Within DFT (r2SCAN), wurtzite-stannite CZGeS is found to have a lattice constant a of 7.416 Å, a lattice constant b of 6.478 Å, a lattice constant c of 6.169 Å, a density of 4.408 g/cm³, a mean distance to the nearest neighbour of 2.263 Å and a shortest distance from Cu to its first shell of neighbours of 2.274 Å. In the lab, it shows a = 7.509, b = 6.479, c = 6.192 Å (powder, on the paper's own axes) and a density of 4.35 g/cm³ (orthorhombic wurtz-stannite, calculated from X-ray cell).
Pd8TeS [P-4] (+4.5% shear strain between [110] and [001]) was studied in vdW-DF, where its density of states within about 0.2 eV of the Fermi level equals 0.484 states/eV per atom.
Yb2H3Br [P-3m1] was studied in DFT (r2SCAN), where its bulk modulus equals 54 GPa.
Within DFT-LDA, CrFBr2 [Immm] is found to have a magnetic moment of 0.75 μB/atom.
Within DFT (r2SCAN), CdZnMg2O4 [P1] (P1 ordered phase) (remark: doubtful) is found to have a hole mass (harmonic mean over directions) of 1.310 m_e.
Within BEEF-vdW, Ir5CoAl4 [P4/mmm] is found to have a formation energy of -0.73 eV/atom.
CoCr2Ge [P4/mmm] was studied in MACE-MPA-0 (machine-learned potential), where its lowest optical phonon at the zone centre (negative if imaginary) equals 72.46 cm⁻¹.
UAs2O6 [P-3m1] was studied in MACE-MPA-0 (machine-learned potential) (remark: without LO-TO splitting), where its highest zone-center phonon equals 611 cm-1.
Na3TeF [Pm-3m] (+1.5% biaxial strain in the (001) plane) was studied in PBEsol+D3(BJ), where its volume equals 19.5 Å³/atom.
Within DFT-LDA, AuPt4Ti5 [P4/mmm] is found to have a density of states within about 0.2 eV of the Fermi level of 1.141 states/eV per atom.
Cu2Zn3O5 [Immm] was studied in PBEsol+DMFT, where its largest lasting moment of a d shell in the paramagnet equals 0.749 μB and its largest instantaneous moment of a d shell equals 0.909 μB.
Within DFT (r2SCAN), Rb2PdF3Cl [Amm2] (remark: without LO-TO splitting) is found to have a highest zone-center phonon of 508 cm-1.